First-principles data

With r2SCAN, we obtain for KTA (potassium titanyl arsenate) a formation energy of -2.35 eV/atom.
With PBE+D3, we obtain for RhGe (Pnma) a formation energy of -0.58 eV/atom. In experiments on RhGe (Pnma), the formation enthalpy is -113.8 kJ/mol (direct synthesis calorimetry).
Calculations on K2EuSiSe5 (P21/c) with PBE+D3 yield a formation energy of -1.13 eV/atom.
Calculations on LiNO3 (R-3c) with PBE yield a formation energy of -0.97 eV/atom. When it is measured, the formation enthalpy is -482.3 kJ/mol (trigonal, 298 K).
With LDA, we obtain for hexagonal tantalum disilicide a formation energy of -0.57 eV/atom. In the lab, it shows a formation enthalpy of -117 kJ/mol (298 K).
With optB88-vdW, we obtain for orthorhombic platinum monogermanide a formation energy of -0.44 eV/atom. In experiments on it, the formation enthalpy is -91 kJ/mol (by direct synthesis calorimetry).
Calculations on tetragonal ammonium dihydrogen arsenate (NH₆AsO₄) (I4̄2d) with RPBE yield a formation energy of -0.77 eV/atom. As measured, it has a formation enthalpy of -251.47 kcal/mol (298 K).
With HSEsol, we obtain for wurtzite copper hydride a formation energy of 0.01 eV/atom. Experiment gives it a formation enthalpy of 5.1 kcal/mol, or 0.111 eV/atom (298 K).
With SCAN, we obtain for monoclinic KAsSe₂ (Cc) a formation energy of -0.71 eV/atom.
With LDA, we obtain for dimorphite (tetraarsenic trisulfide) a formation energy of -0.06 eV/atom.
Calculations on orthorhombic Cu₃SbSe₃ (Pnma) with rVV10 yield a formation energy of -0.10 eV/atom. As measured, Cu3SbSe3 (Pnma) has a formation enthalpy of -164 kJ/mol, or -0.2428 eV/atom (298 K, EMF).
With optB86b-vdW, we obtain for rhombohedral B4C (R-3m) a formation energy of -0.04 eV/atom. Experiment gives it a formation enthalpy of -71.1 kJ/mol (298.15 K).